DFT results

## tetragonal Ni3Pt3Fe7Mn in P4mm, tetragonal
r²SCAN results
remark: doubtful: the cell is unstable against strain in DFT
single-crystal elastic constant C44: 108.7 GPa
VRH Poisson's ratio: 0.311

## monoclinic Cr2ScTe4 (110) in C2/m, monoclinic, 11.3 Å film
HSE12s results
magnetic moment: 1.00 μB/atom

## hexagonal Al3Ir2La in P6/mmm, hexagonal, neutral native Al interstitial, 36-atom cell, from the pure elements
HSE06 results
remark: doubtful: it includes the strain energy of another functional's geometry
formation energy: 2.32 eV

## monoclinic NaO2Br (010) in P2_1/c, monoclinic, 5.7 Å film
PBEsol results
calculated minimum direct energy gap: 1.777 eV

## orthorhombic YGeBi (001) in Cmcm, orthorhombic, 10.4 Å film
HSE06 results
calculated VBM–CBM gap: 0.00 eV

## triclinic Rb2B2Se7 in P-1, triclinic, C atom occupying a B lattice site, 1 in 8
HSE06 results
remark: doubtful: two programs disagree under PBEsol
total spin moment m_s of the cell: 1 μB

## orthorhombic BiAsSe in Pnma, orthorhombic
MS1 results
mean density of states in a window of roughly ±0.4 eV centred on E_F: 0.080 states/eV per atom

## monoclinic Al2InAs3 (010) in Cc, monoclinic, 6.2 Å film
HSE06 results
surface formation energy: 0.73 J m-2

## trigonal Zn6TeS5 in P31m, trigonal
OFR2 results
remark: doubtful: it includes the strain energy of another functional's geometry
formation energy: -0.81 eV per atom

## cubic InCuPtMg (110) in F-43m, cubic, 6.7 Å film
SevenNet-0 (machine-learned potential) results
surface formation energy: 0.79 J m-2

## monoclinic AuKC2 in C2/m, monoclinic
PBEsol+D3 results
calculated VBM–CBM gap: 1.86 eV

## rhombohedral TeO3 in R-3c, rhombohedral, Rh atom occupying a Te lattice site, 1 in 8
r2SCAN+SOC results
total spin moment m_s of the cell: 2.985 μB
largest atomic spin magnetic moment: 1.219 μB
largest absolute orbital contribution to an atom's magnetic moment: 0.008 μB

## hexagonal GaNb2N in P6_3/mmc, hexagonal
PBEsol results
lowest zone-center optical phonon frequency (negative if imaginary): 84.81 cm-1

## monoclinic Mo4V (010) in C2/m, monoclinic, 8.7 Å film
r2SCAN+SOC results
mean density of states in a window of roughly ±0.2 eV centred on E_F: 0.800 states/eV per atom

## Cs3KAc4Cl16 in R-3m
N12 results
calculated VBM–CBM gap: 3.81 eV

## Cs2Ga3 in I4/mmm, (101) surface, 5.8 Å film
BLYP results
remark: doubtful: it includes the strain energy of another functional's geometry
surface formation energy: 0.00 J m-2

## Ca3AgIn2 in P4/mmm, (110) surface, 13.1 Å film
vdW-DF3-opt2 results
work function Φ: 3.45 eV

## orthorhombic Mo3W3Ta2 in Pmm2, orthorhombic, Nb atom occupying a Mo lattice site (next to 4 Mo, 2 Ta and 2 W), 1 in 12
r2SCAN+SOC results
remark: doubtful: it includes the strain energy of another functional's geometry
ΔE_sub: -0.05 eV

## HfNb2IrO8 in Cmmm
HSEsol results
mean density of states in a window of roughly ±0.4 eV centred on E_F: 0.119 states/eV per atom

## tetragonal Pd3ScCa2 in P4/mmm, tetragonal
optB86b-vdW results
mean density of states in a window of roughly ±0.2 eV centred on E_F: 0.576 states/eV per atom

## MgHf4InN2 in P-6m2, (11-20) surface, 8.0 Å film
r²SCAN results
mean distance to the closest neighbouring atom: 2.372 Å
z_max − z_min of the slab's atomic positions: 6.545 Å
shortest interatomic distance d_min: 2.066 Å

## monoclinic AgKCsSb in P2_1/m, monoclinic, neutral native Sb interstitial, 32-atom cell
r2SCAN+rVV10 results
total spin moment m_s of the cell: 1 μB
largest atomic spin magnetic moment: 0.205 μB

## tetragonal Au2TbSi2 in I4/mmm, tetragonal
HSE06 results
mean density of states in a window of roughly ±0.2 eV centred on E_F: 0.922 states/eV per atom
spin polarization near the Fermi level: -76.54 %
largest atomic spin magnetic moment: 5.827 μB
expt.: ordered moment 8.7 μB (for Tb)

## SnGe2N4 in I-42d, neutral N vacancy, 28-atom cell
r2SCAN+rVV10 results
total spin moment m_s of the cell: 1 μB
largest atomic spin magnetic moment: 0.090 μB

## rhombohedral Zn4AgAu2 (10-11) in R-3m, rhombohedral, 3.7 Å film
HSE06 results
remark: doubtful: it includes the strain energy of another functional's geometry
surface formation energy: 0.89 J m-2

## tetragonal HgBe2CdTe4 in I-4, tetragonal
HSE06 results
volume per atom: 28.0 Å3/atom

## trigonal Bi2Sn4Cu5Au in P3m1, trigonal, Ag atom occupying a Bi lattice site (next to 6 Cu), 1 in 6
HSE06 results
mean density of states in a window of roughly ±0.4 eV centred on E_F: 0.303 states/eV per atom

## trigonal GeBi4Te7 in P-3m1, trigonal
HSE06 results
calculated largest E_g near the Fermi energy: 0.903 eV
calculated E_LUMO − E_HOMO: 0.903 eV
expt.: band gap 0.17 eV (layered, alternating Bi2Te3 quintuple and GeBi2Te4 septuple layers, PbBi4Te7 type, single crystal, 23 K, ARPES)

## hexagonal In2Ag3La (10-10) in P6_3/mmc, hexagonal, 4.1 Å film
PBEsol results
surface formation energy: 0.97 J m-2

## orthorhombic Zn2MgCa5 in Fmmm, orthorhombic
r²SCAN results
mean density of states in a window of roughly ±0.4 eV centred on E_F: 0.892 states/eV per atom

## RuCo3Ni3 in R3m
PBEsol results
length of lattice vector a: 2.505 Å
c: 42.25 Å
density ρ: 9.848 g/cc
mean distance to the closest neighbouring atom: 2.450 Å
shortest interatomic distance d_min: 2.427 Å

## monoclinic Nb2LaO6 (110) in C2/m, monoclinic, 11.0 Å film
BEEF-vdW results
remark: doubtful: it includes the strain energy of another functional's geometry
surface formation energy: 0.67 J m-2